With DFT-PBEsol, we obtain for tetragonal SrCuSn₂Ge in I4mm a bulk modulus of 62 GPa.
With PBEsol+DMFT, we obtain for Heusler NbCo₂Al (pressure: 4 GPa) a largest paramagnetic-state d-shell local moment at long times of 0.524 Bohr magnetons, a largest instantaneous d-shell moment m_inst of 1.705 Bohr magnetons and an effective mass enhancement of 1.949.
With PET-OMat-S (machine-learned potential), we obtain for rhombohedral YPd₄Cu₂Si in R-3m (-0.75% (0001) biaxial strain) a strain energy per atom of 1.037 meV atom⁻¹ and a mean biaxial stress (tension positive) of -1.407 GPa.
Calculations on rhombohedral ScIn₂B₂N₅ in R3m with PET-OMat-S (machine-learned potential) yield a min. optical phonon freq. at Γ (imag. as negative) of -162.2 cm⁻¹.
With DFT-HSE06, we obtain for tetragonal Hf₂FePtSb₂ in I-42d (remark: doubtful) a harmonic mean of the directional hole effective masses of 1.027 mₑ.
With optPBE-vdW, we obtain for Mn₂AlB₂ MAB phase (+2.4% (100) biaxial strain, out-of-plane dimension fixed) a D(E) averaged from about 0.2 eV below to about 0.2 eV above EF of 0.530 states/eV per atom, a spin polarization near the Fermi level of 50.72 %, a largest atomic spin magnetic moment of 0.492 Bohr magnetons, a strain energy per atom of 13.69 meV atom⁻¹ and a mean biaxial stress (tension positive) of 9.416 GPa. When unstrained Mn2AlB2 (Cmmm) is measured, the ordered moment is 0.71 μB (for Mn, at 1.6 K, by neutron diffraction).
With DFT-HSE06, we obtain for orthorhombic CeNi in Cmcm a D(E) averaged from about 0.2 eV below to about 0.2 eV above EF of 0.644 states/eV per atom and a Fermi-surface average of vF of 2.924 10⁵ m/s.
Calculations on rhombohedral ordered TiGa₀.₅Al₁.₅ in R-3m with AM05 yield an atomic volume of 15.5 Å³/atom.
Calculations on wurtzite MgTe in P6₃mc (under uniaxial strain of -4.5% in the [11-20] direction, other dimensions fixed) with PET-OMat-S+D3(BJ) (machine-learned potential) yield a strain energy per atom of 11.74 meV atom⁻¹ and a tension-positive uniaxial stress of -2.572 GPa.
With r²SCAN+D3(BJ), we obtain for orthorhombic CS₂ in Cmce (-1.6% (001) biaxial strain) a calculated energy gap of 3.26 eV.
With DFT-r2SCAN, we obtain for monoclinic ordered AlP₀.₆As₀.₄ in C2 (remark: doubtful) a CBM effective mass of 0.32 mₑ.
With PET-MAD-S 1.6 (machine-learned potential), we obtain for antiperovskite Sr₃SnO a G_VRH of 36.39 GPa, a VRH-averaged elastic modulus E of 87.84 GPa, an elastic tensor component C11 of 89.38 GPa, an elastic tensor component C12 of 30.22 GPa, an elastic tensor component C44 of 41.80 GPa and a νH of 0.207.
Calculations on Ga3Al3As4Sb2 in P3m1 with DFT-HSE06 yield a calculated energy gap of 0.59 eV.
With optPBE-vdW, we obtain for rhombohedral RbNiF₆ in R-3m (lattice fixed to that of RbPdF₆) a magnetic moment of 0.12 μ_B/atom.
Calculations on orthorhombic Ba₄SrPbN₂Bi₂ in Cmmm with WC (remark: doubtful: it includes the strain energy of another functional's geometry) yield an E_f of -0.68 eV/atom.
With DFT-PBEsol, we obtain for rhombohedral Pt₂SiGe₂ in R3m an E_f of 0.10 eV/atom.